Formula & Symmetry & Case & Functional & Remark & Result & expt. \\
\hline
CH3N3O2Se & P-1, #2 & - & rVV10 & without LO-TO splitting & highest-frequency Γ mode without LO–TO splitting 3096 1/cm & - \\
HfNi2Ru4Zn & Amm2 & -2.25% biaxial strain in the (001) plane & r2SCAN+rVV10 & - & N(E) within ~0.2 eV of EF 0.857 states/eV per atom; total energy per atom referenced to zero strain 14.94 meV atom⁻¹; ⟨σ∥⟩ (tension positive) -8.023 GPa & - \\
NaHSe & P4/nmm, #129 & - & HSE06+D3(BJ) & - & median of the optical transition energies 7.492 eV & - \\
NbPSe & P4/nmm, #129 & - & DFT-HSE06 & - & volume per atom 19 Å³/atom & NbPSe (Immm): volume 17.15 Å³/atom (diffraction) \\
Hf3TaSe8 & R-3m, #166 & - & DFT (LDA) & - & reflectivity R(λ = 589 nm) 41.94 %; index of refraction at 589 nm 2.488; optical extinction coefficient at a wavelength of 589 nm 2.231; index of refraction at 193 nm 2.083; optical extinction coefficient at a wavelength of 193 nm 2.163 & - \\
CdAg3 & Pm-3m & - & vdW-DF-cx & - & volume per atom 18 Å³/atom & - \\
RuPd3Ge2Si2 & P4mm & +1.5% biaxial strain in the (001) plane & DFT-PBEsol & - & unit cell dimension a 3.392 angstrom; c-axis lattice parameter 10.17 angstrom; ρ 8.823 g/cm3; average nearest-neighbor distance ⟨dNN⟩ 2.480 angstrom; shortest Pd–neighbor distance in the first coordination shell 2.455 angstrom; maximum first-shell bond length around palladium 2.966 angstrom & - \\
NbAs & I4_1md, #109 & - & DFT-PBEsol & - & volume per atom 17 Å³/atom & volume 17.39 Å³/atom (diffraction) \\
ZrMoW & Imma & - & DFT-PBEsol & - & N(E) within ~0.2 eV of EF 0.494 states/eV per atom & - \\
Zn3PdGa3Sn2 & P-62m, #189 & - & PET-MAD-S 1.6 (machine-learned potential) & doubtful: it relaxed to a cell whose proportions differ from the given one's by over 8% & lowest ω_opt(Γ) (< 0 if imaginary) 32.59 1/cm & - \\
LuAl2GaN4 & Cmmm, #65 & - & SevenNet-l3i5 (machine-learned potential) & without LO-TO splitting & highest-frequency Γ mode without LO–TO splitting 764 1/cm & - \\
Hf2PdS6 & P-1, #2 & - & r2SCAN+D3(BJ) & - & conduction-band effective mass 0.60 m_0 & - \\